compound	space group	functional	remark	result	expt.
ZrI3	Pmmn	PBE	-	unit cell dimension a 6.689 Å; b lattice parameter 14.145 Å; c 8.205 Å	a = 6.679, b = 12.594, c = 7.292 Å (293 K, diffraction, on the paper's own axes)
Ni2NbSn	Fm-3m	r²SCAN+D4	-	unit cell dimension a 6.134 Å	a = 6.157 Å (experimental value quoted from Waki et al.)
tetragonal CeRhIn5	P4/mmm, tetragonal	HSEsol	-	unit cell dimension a 4.622 Å; c 7.495 Å	a = 4.652, c = 7.544 Å (single crystal, single-crystal X-ray diffraction)
cubic ZnCr2Se4	Fd-3m, cubic	SCAN	-	unit cell dimension a 10.508 Å	a = 10.443 Å (cubic)
hexagonal bismuth telluride chloride	P6_3mc, hexagonal	revPBE	it relaxed far from the starting structure	unit cell dimension a 4.352 Å; c 16.684 Å	a = 4.245, c = 12.399 Å (hexagonal layered low-pressure phase, single crystal, single-crystal XRD)
full-Heusler Ru2MnGe	-	r²SCAN	-	unit cell dimension a 5.972 Å	a = 5.985 Å (powder)
alpha-stannous oxide	P4/nmm, tetragonal	LDA	-	unit cell dimension a 3.767 Å; c 4.656 Å	a = 3.79, c = 4.83 Å (romarchite)
tetragonal RhSn2	I4/mcm, tetragonal	PBEsol	-	unit cell dimension a 6.406 Å; c 5.663 Å	a = 6.41, c = 5.656 Å (diffraction)